Calculated properties

DFT (LDA) gives VSnS2Se2 (space group P3m1) (+1.6% (0001) biaxial strain, out-of-plane dimension fixed) a density of states within about 0.2 eV of the Fermi level of 0.500 states/eV per atom, a spin polarisation near the Fermi level of 85.29 % and a largest spin moment on one atom of 1.471 μB.
SevenNet-0 (machine-learned potential) predicts that Pt2Ni3 (space group I4/mmm) has a volume of 13.0 Å³/atom.
DFT-PBEsol gives SnGeHfSiO8 (space group Imm2) a volume of 10.5 Å³/atom.
PET-OMat-S+D3(BJ) (machine-learned potential) predicts that SnSiC2 (space group P63mc) (using the PbSiC2 cell parameters) (remark: without LO-TO splitting) has a top optical phonon of 810 cm-1.
MACE-MPA-0 (machine-learned potential) predicts that Sr3NbRu2O9 (space group Cmmm) (biaxially strained by +2% in the (001) plane) has an energy relative to the unstrained cell of 7.590 meV/atom and a mean in-plane stress, positive in tension of 4.532 GPa.
DFT-HSE06 predicts that YSc2Ga2N5 (space group R-3m) (using the YSc2In2N5 cell parameters) has a calculated smallest direct gap of 2.822 eV.
GFN1-xTB (tight binding) predicts that SnGeSi (space group Imm2) (uniaxial strain ∥ [100]: +3%) has a volume of 26.2 Å³/atom.
HSEsol predicts that K2Au2GeSe4 (space group Fddd) has a calculated smallest direct gap of 2.082 eV.
PET-OMat-S (machine-learned potential) predicts that YNiPb3 (space group Cmmm) has a volume of 26.6 Å³/atom.
rev-vdW-DF2 gives CdCl2-type NiCl2 (space group R-3m) (+1% biaxial strain in the (0001) plane) a largest spin moment on one atom of 1.426 μB, an energy relative to the unstrained cell of 1.094 meV/atom and a mean in-plane stress, positive in tension of 1.171 GPa. Experimentally, unstrained NiCl2 (R-3m) has an ordered moment of 2.11 μB (for Ni).
DFT-PBEsol predicts that PtAu (space group P4/mmm) (+1% (110) biaxial strain, out-of-plane dimension fixed) (remark: without LO-TO splitting) has a top optical phonon of 167 cm-1.
DFT (LDA) predicts that ZnTe (space group P6422) has a volume of 25.2 Å³/atom. As measured, ZnTe (F-43m) has a volume of 28.22 Å³/atom (diffraction).
SCAN gives tungsten disulphide (WS2) (space group Pa-3) a density of states within about 0.4 eV of the Fermi level of 1.001 states/eV per atom.
DFT-r2SCAN gives 2H-carborundum (input structure: wurtzite (B4)) an energy relative to the P63mc (form 1) structure of 4.15 meV/atom.
DFT-PBE predicts that InGa3O6 (space group Cm) (uniaxial [001] strain of +2.4%, laterally clamped) has a mean distance to the nearest neighbour of 1.924 Å, a shortest distance from O to its first shell of neighbours of 1.859 Å and a longest distance from O to its first shell of neighbours of 2.239 Å.
PET-MAD-S 1.6+D3(BJ) (machine-learned potential) predicts that potassium niobium oxide (KNbO3) (space group Pm-3m) (biaxially strained by +1% in the (001) plane) has a lowest optical phonon at the zone centre (negative if imaginary) of -239.3 cm⁻¹.